First-principles data

[GGA-PBEsol] BaInCuTe₂Se (#36): E_form = -0.74 eV atom⁻¹
[SevenNet-0 (machine-learned potential)] Li₂YbYF₈ (#82): cell volume per atom = 12.3 Å^3/atom
[r2SCAN meta-GGA] Ba₂ZrGeO₆ (#123), P4/mmm chemical order, 67% hetero-pairs: theoretical band gap = 3.25 eV
[GGA-PBEsol] Ga₇NP₆ (#160): cell volume per atom = 18.8 Å^3/atom
[r2SCAN meta-GGA] beta-bismuth niobate, under biaxial strain of +1% in the (010) plane: average electron effective mass = 1.15 mₑ
[AM05] MoP₂ (molybdenum diphosphide) (#36), under biaxial strain of +0.8% in the (001) plane: theoretical band gap = 0.00 eV; vs experiment: unstrained MoP2 (orthorhombic Cmc21): band gap 0 eV (metallic, no gap)
[HSE06 hybrid DFT] La₄AsTe₇ (#115): theoretical band gap = 0.00 eV
[HSE06 hybrid DFT] Ge₇C (#25), under biaxial strain of +3% in the (010) plane: theoretical band gap = 0.00 eV
[r2SCAN+D3(BJ)] CBr₃F (tribromofluoromethane) (#62): lattice parameter a = 8.525 Å, b-axis lattice constant = 9.709 Å, lattice constant c = 6.301 Å, mass density = 3.448 g cm⁻³, mean distance to the closest neighbouring atom = 1.700 Å; vs experiment: a = 8.493, b = 9.644, c = 6.227 Å (1.5 K, powder neutron diffraction, on the paper's own axes)
[r2SCAN meta-GGA] CuMnO₂ (#2), under biaxial strain of -2% in the (001) plane: cell volume per atom = 11.1 Å^3/atom; vs experiment: unstrained CuMnO2 (C2/m): volume 11.38 Å³/atom (diffraction)
[GGA-PBEsol] eta2-AlCu (C2/m), +1.5% biaxial strain in the (001) plane: density of states within about 0.2 eV of the Fermi energy = 0.210 states/eV per atom, E_strain = 4.143 meV/atom, mean in-plane stress σ_∥ (positive = tensile) = 3.393 GPa
[r2SCAN meta-GGA] ordered Sn₀.₅Ge₀.₅Se₂ (#112): lowest q = 0 optical phonon frequency ν_opt (minus sign if imaginary) = 51.11 cm-1